Calculated properties

| Compound | Space group | System | Method | Remark | Volume per atom [A^3/atom] | expt. |
|---|---|---|---|---|---|---|
| ScP | P-6m2 | - | r2SCAN | - | 19.6 | ScP (Fm-3m): volume 18.74 Å³/atom (diffraction) |
| C4H5NO4Se | P-1 | uniaxially strained by +2.4% along [010] | rVV10 | - | 10.5 | - |
| TaIrCu4 | F-43m | - | PET-OMAD-S (machine-learned potential) | - | 12.4 | - |
| Cr3Au5 | Cmmm | -3% equibiaxial strain in (001) | PBEsol | not the ground state | 15.9 | - |
| MnPd3Ni12 | P4/mmm | - | PBEsol | - | 11.4 | - |
| Fe2Sb3 | R-3c | - | PBEsol | - | 18.7 | - |
| Pb2CdSnSe4 | P3m1 | - | r2SCAN | - | 35.6 | - |
| PdFe6 | C2/m | - | PET-OMat-S (machine-learned potential) | - | 12.3 | - |
| YPt2Zn3 | P6/mmm | - | PBEsol | - | 16.7 | - |
| Na5BiO5 | C2/m | - | r2SCAN | - | 13.7 | - |
| Mg2CuInSe4 | P1 | P1 configuration, 50% heteroatomic pairs | PBEsol | - | 25.1 | - |
| SnSSe | Pccm | - | LDA | - | 29.1 | - |
| Cs3RhF6 | Fm-3m | - | PBEsol | - | 21.1 | - |
| CuNb | Pm-3m | - | r2SCAN | - | 15.0 | - |
| VPbO2 | R-3m | - | MACE-MPA-0 (machine-learned potential) | - | 15.0 | - |
| CoInCu4 | Pm | - | MACE-MPA-0 (machine-learned potential) | - | 13.4 | - |